SevenNet-0 (machine-learned potential) predicts that ordered K₀.₅Li₀.₅Se (P6₃/mmc, hexagonal) (remark: without LO-TO splitting) has a top zone-centre optical mode of 270 cm⁻¹. CHGNet 0.3.0 (machine-learned potential) gives GeSi₅ (Imm2, orthorhombic) ([001] axis strained uniaxially by +2%) (remark: without LO-TO splitting) a top zone-centre optical mode of 384 cm⁻¹. GGA-PBEsol predicts that HgZnSe2 (P63mc) has a minimum optical phonon frequency ω_min at the Γ point (imaginary modes negative) of 21.55 cm⁻¹. optB86b-vdW gives L12 ScGa₃ a polycrystalline shear modulus in the Voigt-Reuss-Hill approximation of 39.26 GPa, an aggregate Young's modulus Y (VRH) of 100.7 GPa, a c11 of 135.9 GPa, a c12 of 48.02 GPa, a c44 of 36.41 GPa and a νH of 0.283. GGA-PBE gives Ca₂TiSnO₆ (P4/mmm, tetragonal) a heat of formation of -2.58 eV atom⁻¹. CHGNet 0.3.0 (machine-learned potential) gives CoZnOTe (P3m1, trigonal) a c44 of 5.13 GPa, a νH of 0.406, a longitudinal sound velocity vl (polycrystalline) of 2.952 km s⁻¹, a transverse sound velocity vt of the polycrystalline aggregate of 1.175 km s⁻¹ and a θD from elastic constants of 149.8 K. r²SCAN gives a sheet of WSSe (-1.2% biaxial strain in its plane) a minimum optical phonon frequency ω_min at the Γ point (imaginary modes negative) of 204.8 cm⁻¹. GGA-PBEsol gives ZnS (P6₃/mmc, hexagonal) a volume per atom of 16.0 Å3/atom. In the lab, ZnS (P63mc) shows a volume of 19.81 Å³/atom (diffraction). GGA-PBE predicts that MgZn₅O₆ (R3, rhombohedral) (4 GPa) has a ΔV/V0 of -2.894 %. rev-vdW-DF2 gives HfW₂Ta₃N₆ (Pmm2, orthorhombic) (remark: doubtful: it includes the strain energy of another functional's geometry) a heat of formation of -0.88 eV atom⁻¹. LDA predicts that Cs3Sb (Fm-3m) (at 2 GPa) has a calculated electronic band gap of 0.68 eV. When Cs3Sb (alloy, Fd-3m) at ambient pressure is measured, the band gap is 1.6 eV (300 K). PET-OMat-S (machine-learned potential) gives ScPb₂TaO₆ (Amm2, orthorhombic) ((001)-plane biaxial strain: -1%) a minimum optical phonon frequency ω_min at the Γ point (imaginary modes negative) of 48.93 cm⁻¹. GGA-PBEsol gives ordered Ga₀.₇₅Al₀.₂₅As (Pm, monoclinic) ((001)-plane biaxial strain: +2%) a calculated minimum direct band gap of 0.495 eV. Measurements on Ga0.75Al0.25As (alloy, F-43m) find a band gap of 1.81 eV (film, 300 K, direct, reflectivity). PET-OMat-S (machine-learned potential) gives La2RuAlO6 (P4/mmm) (at 12 GPa) a volume per atom of 11.2 Å3/atom. r2SCAN+rVV10 gives PbZnSiS4 (R3m) an electronic DOS in a window of about ±0.2 eV centered on the Fermi energy of 0.240 states/eV per atom. GGA-PBE predicts that ordered CsSnBr₁.₅I₁.₅ (Pmmm, orthorhombic) has a cell length a of 5.881 angstrom, a b of 6.144 angstrom, a cell length c of 12.64 angstrom, a density of 4.084 g/cc and an average nearest-neighbour interatomic distance of 3.263 angstrom. PBE+D3(BJ) predicts that Si₂CGe (P6₃mc, hexagonal) has an electronic DOS in a window of about ±0.2 eV centered on the Fermi energy of 0.217 states/eV per atom. rev-vdW-DF2 predicts that RhCo (P6̄m2, hexagonal) ((0001)-plane biaxial strain: +2%) has an electronic DOS in a window of about ±0.2 eV centered on the Fermi energy of 1.262 states/eV per atom, a mean carrier speed at the Fermi energy of 3.246 10⁵ m/s, a spin polarization near the Fermi level of -6.41 %, a highest spin magnetic moment among all atomic sites of 1.888 Bohr magnetons, an E_strained − E_unstrained of 13.76 meV/atom and a mean biaxial stress (tension positive) of 8.534 GPa. rVV10 predicts that hexagonal GeSb4Te7 (P-3m1) has a volume per atom of 33.1 Å3/atom. GGA-PBE predicts that Ga₃P₂As (Imm2, orthorhombic) has a volume per atom of 21.7 Å3/atom. GGA-PBE gives Cu₃TeS₃Cl (R3m, rhombohedral) ((101̄0)-plane biaxial strain: -0.8%) a minimum optical phonon frequency ω_min at the Γ point (imaginary modes negative) of 54.01 cm⁻¹. GW (G₀W₀@PBE) gives cubic LaAlO₃ a calculated electronic band gap of 4.62 eV. Experiment gives LaAlO3 (perovskite, R-3c) a band gap of 5.6 eV. GGA-PBEsol gives a 2D form of WSeTe (biaxial strain ε∥ = -1.2%) an E_strained − E_unstrained of 4.023 meV/atom and a mean in-plane 2D stress (positive = tensile) of -1.662 N/m. PET-OMat-S (machine-learned potential) predicts that zincblende GaN has an empirical Vickers hardness estimate of 16.00 GPa, a longitudinal sound velocity vl (polycrystalline) of 7.204 km s⁻¹, a transverse sound velocity vt of the polycrystalline aggregate of 4.233 km s⁻¹ and a θD from elastic constants of 614.3 K. When it is measured, the Knoop hardness is 17.95 GPa (zincblende). When GaN (P63mc) is measured, the transverse speed of sound is 4.44 km/s (from the single-crystal elastic constants) and the Debye temperature is 592 K (calorimetric, T→0 limit from published cryogenic heat capacities). When GaN (wurtzite, P63mc) is measured, the longitudinal speed of sound is 8 km/s. PBE0@PBE gives monoclinic Ga₂S₃ (Cc, monoclinic) a calculated minimum direct band gap of 3.463 eV. As measured, it has a band gap of 3.4 eV. GGA-PBE gives PtNiTe₂ (R3m, rhombohedral) ((0001)-plane biaxial strain: +1%, cell clamped out of plane) an electronic DOS in a window of about ±0.2 eV centered on the Fermi energy of 0.531 states/eV per atom and a mean carrier speed at the Fermi energy of 6.738 10⁵ m/s. GGA-PBEsol predicts that RuCo₂Ni₂Si₁₀ (R3m, rhombohedral) (4.5 GPa) has a calculated electronic band gap of 0.00 eV. PET-OMat-S (machine-learned potential) gives InAlAs2 (P-6m2) a volume per atom of 25.6 Å3/atom. GGA-PBE predicts that PdNiGeSi (Pmc2₁, orthorhombic) (+2.4% uniaxial deformation along [100], cell otherwise fixed) has an electronic DOS in a window of about ±0.2 eV centered on the Fermi energy of 0.249 states/eV per atom. GGA-PBE gives AgBiS₂ (R3̄m, rhombohedral) a minimum optical phonon frequency ω_min at the Γ point (imaginary modes negative) of 59.01 cm⁻¹. GGA-PBEsol predicts that a sheet of FeOCl (remark: not the ground state; doubtful) has a total magnetic moment per atom of 1.31 μ_B/atom. rigid-ion Morse (force field) gives rutile GeO₂ ((001)-plane biaxial strain: +2.25%) a volume per atom of 9.7 Å3/atom. In the lab, unstrained GeO2 (P42/mnm) shows a volume of 9.26 Å³/atom (diffraction).